Simulation summary

Calculations on Ge2BiSbSe5 in Cm (uniaxial [100] strain of +1%, laterally clamped) with PBEsol (remark: without LO-TO splitting) yield a top zone-centre optical mode of 186 cm^-1.
Calculations on Co2Zn2Ge in P-3m1 with r2SCAN (remark: without LO-TO splitting) yield a top zone-centre optical mode of 292 cm^-1.
With LDA, we obtain for Ta3In in Pm-3n (at 6 gigapascals) (remark: without LO-TO splitting) a top zone-centre optical mode of 219 cm^-1.
With PBEsol, we obtain for Li2GaBTe4 in I-4 (remark: without LO-TO splitting) a top zone-centre optical mode of 519 cm^-1.
Calculations on Mg2CdZnSe4 in Amm2 with r2SCAN (remark: without LO-TO splitting) yield a top zone-centre optical mode of 302 cm^-1.
Calculations on Ag2CuIn in F-43m with PET-MAD-S 1.6 (machine-learned potential) (remark: without LO-TO splitting) yield a top zone-centre optical mode of 155 cm^-1.
With PBEsol+U, we obtain for LiRuF6 in P312 (remark: without LO-TO splitting) a top zone-centre optical mode of 642 cm^-1.
With PBEsol, we obtain for TiCuAl4 in Amm2 (remark: without LO-TO splitting) a top zone-centre optical mode of 359 cm^-1.
Calculations on CoCN2 (cobalt cyanamide) in P63/mmc with vdW-DF2 (remark: without LO-TO splitting) yield a top zone-centre optical mode of 1906 cm^-1.
Calculations on KSrRhF6 in P312 (+0.5% biaxial strain in the (11-20) plane) with PBEsol (remark: without LO-TO splitting) yield a top zone-centre optical mode of 521 cm^-1.
Calculations on Ta2VCN2 in Pm with PET-OMAD-S (machine-learned potential) (remark: without LO-TO splitting) yield a top zone-centre optical mode of 747 cm^-1.
With r2SCAN, we obtain for La3SbBiAs in C2/c (at 1 gigapascals) (remark: without LO-TO splitting) a top zone-centre optical mode of 152 cm^-1.
With PBEsol, we obtain for B1 barium monoxide (biaxial ε∥ = -2.4%, (001) plane) (remark: without LO-TO splitting) a top zone-centre optical mode of 141 cm^-1. As measured, unstrained BaO (Fm-3m) has a highest zone-centre phonon of 146 cm⁻¹ (infrared TO mode).
Calculations on La2Ru2Zn in Immm with MACE-MPA-0 (machine-learned potential) (remark: without LO-TO splitting) yield a top zone-centre optical mode of 199 cm^-1.
Calculations on 1T-PdSe2 in P-3m1 (+1% uniaxial strain along [0001]) with r2SCAN (remark: without LO-TO splitting) yield a top zone-centre optical mode of 232 cm^-1. When unstrained PdSe2 (orthorhombic puckered pentagonal layered, Pbca) is measured, the highest zone-centre phonon is 271.5 cm⁻¹ (300 K, Raman).
Calculations on TiNbN in P4/nmm with PBEsol (remark: without LO-TO splitting) yield a top zone-centre optical mode of 610 cm^-1.